Calculated properties

NaNbO3 [P4mm] | MACE-MPA-0 (machine-learned potential) | minimum optical phonon frequency ω_min at the Γ point (imaginary modes negative) 101.0 1/cm
K2GaH5 [P4/mmm] | N12 | computed E_g 1.3 eV
ordered In0.75Ga0.25S [R3m] | MACE-MPA-0+D3(BJ) (machine-learned potential) | Hill shear modulus 15.95 GPa | VRH Young's modulus 38.55 GPa | elastic tensor component C11 76.05 GPa | elastic tensor component C12 25.18 GPa | elastic tensor component C13 -3.82 GPa | elastic tensor component C33 36.12 GPa
YZn3N3 [P63/mmc] | DFT-r2SCAN | V/N 12 Å³ per atom
ordered Sr0.75Ca0.25Cl2 [I4/mmm] | DFT-HSE06 (remark: without LO-TO splitting) | ω_max(Γ) 212 1/cm
CoSn [P63/mmc] | SOGGA | V/N 16 Å³ per atom
CdHgZn2S4 [P3m1] | TM | formation energy from the elements -0.5 eV atom⁻¹
Co2FeAl [Fm-3m], -1.5% uniaxial strain along [111] | SevenNet-0 (machine-learned potential) (remark: without LO-TO splitting) | ω_max(Γ) 329 1/cm
scheelite-type ScVO4 [I41/a], +1.5% biaxial strain in the (001) plane | r²SCANh | computed E_g 3.7 eV [lab value: unstrained ScVO4 (I41/amd): optical gap 3.49 eV (77 K, lowest band of the luminescence excitation spectrum)]
BaPdAsO6 [P312] | rMS-RPBEl | average DOS within approximately ±0.2 eV of the Fermi level 0.606 states/eV per atom
moganite (SiO2) [C2/c] | DFT-r2SCAN | V/N 13 Å³ per atom [lab value: volume 12.67 Å³/atom (298 K, diffraction)]
Ti5Pd [Cmmm], +3% uniaxial strain along [100] | MEAM (force field) (remark: without LO-TO splitting) | ω_max(Γ) 371 1/cm
BeZn3Te4 [I-42m], -1% biaxial strain in the (001) plane | DFT-PBEsol | V/N 26 Å³ per atom
InAlBP3 [Cm] | DFT-PBEsol | B_0 95 GPa
PbSe2 [I4/mcm], +1.5% biaxial strain in the (001) plane, other dimensions held | DFT (LDA) | minimum optical phonon frequency ω_min at the Γ point (imaginary modes negative) -49.50 1/cm
Mg2LaZnHg [Cmcm] | DFT-PBEsol | theoretical density 6.404 g/cm^3 | average nearest-neighbor distance 2.828 Å | a-axis lattice constant 6.202 Å | unit cell dimension b 12.26 Å | lattice parameter c 6.187 Å | average distance d_avg from Zn to the 5 nearest atoms 2.744 Å
tetragonal BaO2, +1.5% uniaxial strain along [110] | DFT-PBEsol | strain energy per atom 1.264 meV per atom | uniaxial stress (tension positive) 1.859 GPa
IrNiGeSi [Pmc21] | DFT-HSE06 | computed E_g 0.0 eV
rhombohedral KNbO3 [R3m] | mBEEF | V/N 13 Å³ per atom [lab value: KNbO3 (P4mm): volume 12.98 Å³/atom (diffraction)]
ScAgSn [P63mc] | BLYP (remark: doubtful: it includes the strain energy of another functional's geometry) | formation energy from the elements -0.3 eV atom⁻¹
Ba2MnTeO6 [Fm-3m], -1.5% biaxial strain in the (001) plane | MACE-MPA-0 (machine-learned potential) (remark: not the ground state) | strain energy per atom 3.852 meV per atom | average in-plane normal stress (+ tensile, − compressive) -2.940 GPa
ordered MoSi0.5Ge1.5 [Amm2] | PET-MAD-S 1.6 (machine-learned potential) | B_0 166 GPa
VCr2 [I4/mmm] | MACE-MPA-0 (machine-learned potential) (remark: without LO-TO splitting) | ω_max(Γ) 324 1/cm
In2Al2PAs3 [Fmm2] | DFT-HSE06 | V/N 25 Å³ per atom
CaPtN [P42/mmc] | DFT-PBEsol | V/N 16 Å³ per atom
TaNbVW [F-43m] | DFT-r2SCAN | electrical resistivity at 300 K 14 uOhm cm
NbW [Fd-3m] | DFT-r2SCAN | a-axis lattice constant 6.447 Å | theoretical density 13.72 g/cm^3 | average nearest-neighbor distance 2.792 Å | min. W–1NN distance 2.792 Å | longest W bond length in the first coordination shell 2.792 Å
Mg2ZnO3 [Cmcm] | N12-SX | computed E_g 4.2 eV
MgSnSiO5 [Cc] | DFT-r2SCAN | V/N 12 Å³ per atom
Mg2CuAl [Amm2] | rev-vdW-DF2 | average DOS within approximately ±0.2 eV of the Fermi level 0.328 states/eV per atom | mean magnitude of the group velocity on the Fermi surface 8.834 10⁵ m/s
Sr2CaTe3 [P-3m1] | DFT-r2SCAN | formation energy from the elements -2.0 eV atom⁻¹
Al6PAs2Sb3 [P3m1], +1.5% biaxial strain in the (0001) plane, other dimensions held | DFT-r2SCAN | strain energy per atom 5.575 meV per atom | average in-plane normal stress (+ tensile, − compressive) 2.255 GPa